LAK run on In2AlP3 (Imm2) finished: calculated band gap = 2.26 eV
PBE0 run on GeSi2O6 (C222), -1% uniaxial strain along [001] finished: calculated band gap = 7.43 eV
r2SCAN run on Pt5S4 (P2_1/c, #14) finished: calculated band gap = 0.00 eV
HSE06@PBE run on Ga6Te2Se3S (Cm, #8) finished: calculated band gap = 1.48 eV
PBE0@PBE run on palmierite-type Sr3P2O8, ε_biax = +1.6% in the (0001) plane, all other strains zero finished: calculated band gap = 8.34 eV
HSE06@PBE run on LiCsH4SO5 (Cm, #8), ε_biax = +3% in the (001) plane, all other strains zero finished: calculated band gap = 5.34 eV
vdW-DF-cx run on 1T-ZrSe2, same cell size and shape as SnSe2 finished: calculated band gap = 0.16 eV; vs experiment: unstrained ZrSe2 (1T, P-3m1): band gap = 1.2 eV
GW (G0W0@LDA) run on CaMg2Sb2 (P-3m1), +0.5% uniaxial strain along [11-20] finished: calculated band gap = 1.38 eV